First-principles data

## indium monotelluride (P63/mmc)
PBE+D2 results
theoretical smallest direct gap: 0.603 eV
expt.: InTe (P63/mmc): band gap = 1.8 eV (film, 2 layers, scanning tunnelling spectroscopy)

## CdBeSSe (Pmm2)
DFT-PBEsol results
theoretical smallest direct gap: 1.508 eV